DFT results

monoclinic MgV2O6 (magnesium metavanadate) (#12); RS-DDH; theoretical lowest direct bandgap: 5.216 eV
BaYAuTe3 (Cmcm), on the lattice of BaLaAuTe3; HSE06; theoretical lowest direct bandgap: 1.618 eV
2H-molybdenum ditelluride (#194); HSE06; theoretical lowest direct bandgap: 1.474 eV; vs measured: smallest direct gap 1.06 eV (spectroscopic ellipsometry)
monoclinic MgCu2SnTe3Se (#8); PBEsol (remark: doubtful: the gap is so narrow that the bands may be crossed or inverted); theoretical lowest direct bandgap: 0.091 eV
triclinic AlSeH (#1), lattice parameters set to GaSeH values; rVV10; theoretical lowest direct bandgap: 2.238 eV
hexagonal YHBrI (#186), -2% uniaxial strain parallel to [0001]; revTPSS; theoretical lowest direct bandgap: 3.538 eV
rhombohedral MnSiO3 (manganese metasilicate) (#148), ε_biax = +1.6% in the (0001) plane; HISS; theoretical lowest direct bandgap: 6.621 eV; largest local spin magnetic moment μ_spin: 4.370 Bohr magnetons; E(ε) − E(0): 7.801 meV per atom; average in-plane normal stress (+ tensile, − compressive): 8.214 GPa
orthorhombic Cs2SnBrI3 (#71); HSE06; theoretical lowest direct bandgap: 1.369 eV
rhombohedral Al4BAs3Sb2 (#160); PBE0; theoretical lowest direct bandgap: 0.501 eV
monoclinic CsKLi2ZrTe4 (#3), lattice parameters set to CsKLi2ZrSe4 values; HSE06; theoretical lowest direct bandgap: 2.149 eV
hexagonal Cd2ZnS3 (#186); PBEsol+U+SOC; theoretical lowest direct bandgap: 1.192 eV
SnSi7 (Pmm2); HSE06; theoretical lowest direct bandgap: 0.962 eV